r²SCAN run on monoclinic Ba32Y15IrO48F16 (No. 8) finished: magnetic moment = 0.00 μB/atom
r2SCAN+rVV10 run on orthorhombic Cs6Li5AlAs2Te2Se2 (No. 72) finished: bulk elastic modulus = 21 GPa
HSE run on Th2N2Po (I4/mmm) finished: theoretical VBM–CBM gap = 1.97 eV
HSE06+D3 run on trigonal SrAg2GeS4 (No. 154) finished: theoretical VBM–CBM gap = 2.44 eV [observed: SrAg2GeS4 (tetragonal Ag2BaGeS4 type, I-42m): band gap 1.73 eV (powder, diffuse reflectance)]
RPBE run on orthorhombic CsHg2 (No. 74), (101) surface (remark: relaxed again into space group P6/mmm, with a volume 47% larger than its try's) finished: adsorption energy of atomic hydrogen at the GGA-RPBE level = 0.43 eV
r²SCAN run on tetragonal Y7In3O2 (No. 139) finished: bulk elastic modulus = 74 GPa
the study of adsorption in HSE06 (starting from r2SCAN's structures) run on TiNi3Al2 (P-3m1), (01-12) surface finished: hybrid-DFT (HSE06) adsorption energy for *H = -1.03 eV, hybrid-DFT (HSE06) adsorption energy for *N = -1.90 eV, HSE06 adsorption energy of H relative to that of N = 0.87 eV
RPA, on RPBE's structures run on orthorhombic Ni3Pt5 (No. 65), (111) surface finished: ΔE_H* (RPA) = -0.54 eV